Computed values

formula	space group	case	method	remark	result	measured
Hf2TiSe4Te2	C2/m	Y substituting for Hf, 1 in 6	r2SCAN	doubtful: it includes the strain energy of another functional's geometry	substitution energy -0.51 eV	-
HfPd5In4	P4/mmm, no. 123	neutral missing In atom (next to 6 In and 8 Pd), pure-element reservoirs, 40-atom supercell	PBEsol	-	formation energy 1.71 eV	-
Ti2Pd3Ag	P4mm, no. 99	Pt replacing Ag, sublattice concentration 1/4	TM	doubtful: it includes the strain energy of another functional's geometry	substitution energy -1.35 eV	-
HfCu4Al	F-43m, no. 216	Au replacing Cu, sublattice concentration 1/16	HSE06	-	DOS within ~0.4 eV of EF 0.366 states/eV per atom	-
Ruddlesden-Popper Sr2TiO4	I4/mmm, no. 139	-	r²SCAN+D3(BJ)-ATM	-	calculated largest gap near EF 2.442 eV; calculated E_LUMO − E_HOMO 2.442 eV	optical gap = 3.46 eV (from a Tauc plot for an indirect gap, at an unstated temperature, by diffuse reflectance, on a powder)
CoCu8	I4/mmm	-	EAM (force field)	-	bulk modulus B0 134 GPa	-
D022 VAl3	-	Hf replacing Al (site 2 of 2), sublattice concentration 1/27	SevenNet-0 (machine-learned potential)	-	substitution energy 0.48 eV	-
Ta5MoN6	P-6, no. 174	neutral missing Ta atom (site 1 of 4), 36 atoms per supercell	r²SCAN+D3(BJ)	-	DOS within ~0.4 eV of EF 0.182 states/eV per atom	-
LaScAl2	P4/mmm, no. 123	-	r²SCAN+SOC	-	DOS within ~0.2 eV of EF 0.509 states/eV per atom; mean carrier speed at the Fermi energy 4.416 10⁵ m/s	-
Sr2AuAg3Al4	P-4m2, no. 115	neutral Al-on-Ag antisite defect (5-fold site), pure-element reservoirs, 30-atom supercell	HSE06	doubtful: it includes the strain energy of another functional's geometry	formation energy -0.25 eV	-
La2TaN3O	Immm, no. 71	(100)-oriented surface, 9.9 Å slab	HSE06	-	γ_surf 1.33 J/m2	-
ScInMnSe3	Cmcm, no. 63	(110)-oriented surface, 11.1 Å slab	PBEsol	not the ground state	DOS within ~0.2 eV of EF 0.221 states/eV per atom; spin polarization around the Fermi energy -30.16 %; largest local spin magnetic moment μ_spin 3.921 Bohr magnetons	-
TiNb2Ge2	P4/mbm	-	PET-OMAD-S (machine-learned potential)	-	elastic modulus C44 107.6 GPa; νH 0.259; polycrystalline P-wave velocity 5.984 km/s; aggregate shear-wave velocity VS 3.413 km/s; Debye temperature from elastic constants 447.2 K	-
AgSnBi	I4mm, no. 107	-	r²SCAN+D3(BJ)-ATM	doubtful	mean carrier speed at the Fermi energy 8.578 10⁵ m/s	-
Sn3TeSe8	R-3m, no. 166	-	rVV10	without LO-TO splitting	highest phonon wavenumber at q = 0 (without LO–TO splitting) 222 1/cm	-
ZrGeSSe3	Cmc2_1, no. 36	two-dimensional (2D) nanosheet, 2 monolayers	HSE06+D3	-	calculated min. direct gap 1.635 eV	-